Simulation summary

SevenNet-0 (machine-learned potential) predicts that LuLaPCl [R3m] has a single-crystal elastic constant C44 of 26.21 GPa, a νH of 0.329, a polycrystalline longitudinal sound velocity of 3.697 km s⁻¹, a polycrystalline transverse sound velocity of 1.867 km s⁻¹ and an elastic-constant Debye temperature TD of 215.2 K.
DFT (PBEsol) gives SiSn [P63mc] a single-crystal elastic constant C44 of 30.55 GPa, a νH of 0.243, an estimated Vickers hardness (empirical correlation) of 5.795 GPa, a polycrystalline longitudinal sound velocity of 4.992 km s⁻¹, a polycrystalline transverse sound velocity of 2.909 km s⁻¹ and an elastic-constant Debye temperature TD of 320.7 K.
PET-OMat-S (machine-learned potential) predicts that Sr2MnCoO6 [P4/mmm] has a single-crystal elastic constant C44 of 87.68 GPa, a νH of 0.262, a polycrystalline longitudinal sound velocity of 6.238 km s⁻¹, a polycrystalline transverse sound velocity of 3.542 km s⁻¹ and an elastic-constant Debye temperature TD of 517.5 K.
PET-OMat-S (machine-learned potential) predicts that ZrVCSi [R3m] has a single-crystal elastic constant C44 of 32.41 GPa, a νH of 0.358, a polycrystalline longitudinal sound velocity of 6.296 km s⁻¹, a polycrystalline transverse sound velocity of 2.963 km s⁻¹ and an elastic-constant Debye temperature TD of 412.9 K.
EAM (force field) gives Fe2CoNi [P4mm] a single-crystal elastic constant C44 of 96.79 GPa, a νH of 0.352, a polycrystalline longitudinal sound velocity of 4.912 km s⁻¹, a polycrystalline transverse sound velocity of 2.345 km s⁻¹ and an elastic-constant Debye temperature TD of 349.2 K.
DFT (PBEsol) gives K [Im-3m] a single-crystal elastic constant C44 of 2.91 GPa and a νH of 0.344. Experiment gives K (Im-3m) a C44 of 1.9 GPa (300 K) and a Poisson's ratio of 0.35 (bcc, polycrystal, derived from measured elastic moduli).
PET-MAD-S 1.6+D3(BJ) (machine-learned potential) predicts that Al2AsSb [P-4m2] has a single-crystal elastic constant C44 of 44.52 GPa, a νH of 0.264, an estimated Vickers hardness (empirical correlation) of 5.050 GPa, a polycrystalline longitudinal sound velocity of 5.080 km s⁻¹, a polycrystalline transverse sound velocity of 2.876 km s⁻¹ and an elastic-constant Debye temperature TD of 322.5 K.
PET-OMat-S (machine-learned potential) gives Al3PBiSb [P3m1] a single-crystal elastic constant C44 of 25.17 GPa, a νH of 0.269, a polycrystalline longitudinal sound velocity of 4.497 km s⁻¹, a polycrystalline transverse sound velocity of 2.530 km s⁻¹ and an elastic-constant Debye temperature TD of 276.5 K.
DFT (PBEsol) predicts that PdCd3 [Pm-3m] has a single-crystal elastic constant C44 of 49.34 GPa, a νH of 0.365, a polycrystalline longitudinal sound velocity of 3.791 km s⁻¹, a polycrystalline transverse sound velocity of 1.750 km s⁻¹ and an elastic-constant Debye temperature TD of 223.6 K.
SevenNet-0 (machine-learned potential) gives Cd2HgZnSe4 [P3m1] a single-crystal elastic constant C44 of 11.42 GPa, a νH of 0.366, a polycrystalline longitudinal sound velocity of 3.282 km s⁻¹, a polycrystalline transverse sound velocity of 1.507 km s⁻¹ and an elastic-constant Debye temperature TD of 165.4 K.
PBEsol+D3(BJ) predicts that Hg2SeS [P-4m2] has a single-crystal elastic constant C44 of 17.45 GPa, a νH of 0.404, a polycrystalline longitudinal sound velocity of 3.105 km s⁻¹, a polycrystalline transverse sound velocity of 1.246 km s⁻¹ and an elastic-constant Debye temperature TD of 141.0 K.
DFT (PBE) gives WRu3 [Pm-3m] (on the lattice of NbRu3) a single-crystal elastic constant C44 of 208.3 GPa, a νH of 0.266, a polycrystalline longitudinal sound velocity of 5.985 km s⁻¹, a polycrystalline transverse sound velocity of 3.379 km s⁻¹ and an elastic-constant Debye temperature TD of 455.6 K.
PET-OMat-S (machine-learned potential) gives WSiC2 [P3m1] a single-crystal elastic constant C44 of 38.79 GPa.
PET-MAD-S 1.6+D3(BJ) (machine-learned potential) predicts that Zn2PBr [R3m] has a single-crystal elastic constant C44 of 10.94 GPa and a νH of 0.279.
PET-OMAD-S (machine-learned potential) predicts that MgSnN2 [R3m] has a single-crystal elastic constant C44 of 45.48 GPa.
MACE-MPA-0 (machine-learned potential) predicts that MgHg4S5 [R3m] has a single-crystal elastic constant C44 of 12.65 GPa.
r2SCAN+rVV10 gives rock-salt TiN [Fm-3m] a single-crystal elastic constant C44 of 179.1 GPa, a νH of 0.224, a polycrystalline longitudinal sound velocity of 10.28 km s⁻¹, a polycrystalline transverse sound velocity of 6.128 km s⁻¹ and an elastic-constant Debye temperature TD of 954.3 K. In the lab, it shows a C44 of 163 GPa (cubic), a Poisson's ratio of 0.19 (polycrystal, 298 K), a longitudinal speed of sound of 9.4 km/s (Brillouin scattering), a transverse speed of sound of 5.72 km/s (Brillouin scattering) and a Debye temperature of 636 K (B1, calorimetric, computed per mole of metal atoms, not per mole of all atoms, low-temperature specific heat).
PET-OMat-S (machine-learned potential) predicts that Cd2AsCl [P3m1] has a single-crystal elastic constant C44 of 4.86 GPa, a νH of 0.348, a polycrystalline longitudinal sound velocity of 2.786 km s⁻¹, a polycrystalline transverse sound velocity of 1.344 km s⁻¹ and an elastic-constant Debye temperature TD of 142.8 K.
DFT (PBE) predicts that Mo [Im-3m] has a single-crystal elastic constant C44 of 100.2 GPa, a νH of 0.300, a polycrystalline longitudinal sound velocity of 6.470 km s⁻¹, a polycrystalline transverse sound velocity of 3.457 km s⁻¹ and an elastic-constant Debye temperature TD of 456.9 K. Measurements on it find a C44 of 109 GPa (bcc, single crystal, 300 K), a Poisson's ratio of 0.293 (fiber), a longitudinal speed of sound of 6475 m/s (293 K), a transverse speed of sound of 3.35 km/s (polycrystal, 295 K) and a Debye temperature of 375 K (calorimetric, heat capacity fit).
DFT (PBEsol) predicts that rock-salt NbC [Fm-3m] has a single-crystal elastic constant C44 of 170.8 GPa. In experiments on it, the C44 is 150 GPa (rock salt, single crystal).
DFT (PBEsol) gives Sn3SSe2 [P-3m1] (remark: doubtful) a single-crystal elastic constant C44 of 52.10 GPa, a νH of 0.263, a polycrystalline longitudinal sound velocity of 4.123 km s⁻¹, a polycrystalline transverse sound velocity of 2.338 km s⁻¹ and an elastic-constant Debye temperature TD of 263.4 K.
PET-OMAD-S+D3(BJ) (machine-learned potential) gives Ga4Te3Se [P3m1] a single-crystal elastic constant C44 of 14.34 GPa and a νH of 0.255.
PET-OMat-S (machine-learned potential) predicts that Mn2GaAl2Si [P4mm] has a single-crystal elastic constant C44 of 47.85 GPa.
MACE-MPA-0 (machine-learned potential) gives Sc6InN7 [R-3m] a single-crystal elastic constant C44 of 120.3 GPa.